First-principles data

O$_{2}$RbSc (#194), under uniaxial strain of -1% in the [1$\bar{1}$00] direction by CAM-B3LYP → average volume per atom 14.6 Å^3/atom; vs measured: unstrained O2RbSc (P63/mmc): volume 14.63 Å³/atom (diffraction)
BaPtSb$_{2}$ (#10) by r2SCAN → electrical resistivity at 300 K 32.7 uOhm cm
CaO$_{6}$PtW (#149), same cell size and shape as SrPtWO$_{6}$ by r2SCAN → lowest optical phonon frequency at Γ (imaginary shown as negative) 99.36 cm-1
Na4BaSb2 (R-3m) by PET-OMat-S+D3(BJ) (machine-learned potential) → average volume per atom 30.3 Å^3/atom
As$_{2}$BiSb (#160), under uniaxial strain of +0.5% in the [1$\bar{1}$00] direction by rVV10 (remark: without LO-TO splitting) → highest optical phonon frequency at Γ 200 cm-1
AsClTe (#186) by HSE06+D3 → unit-cell edge length a 3.870 angstrom, c lattice constant 12.38 angstrom, volumetric mass density 4.922 g/cm^3, mean nearest-neighbour (NN) spacing 2.744 angstrom, smallest first-neighbour distance of tellurium 2.737 angstrom, longest center-to-vertex distance in the Te coordination polyhedron 2.737 angstrom
TaRh2 (Cmmm) by HSEsol+SOC → computed energy band gap 0.00 eV
CaSn2Se3 (Immm), +1.5% shear strain between [001] and [010] by DD-RSH-CAM → computed lowest direct band-gap energy E$_{dir}$ 0.861 eV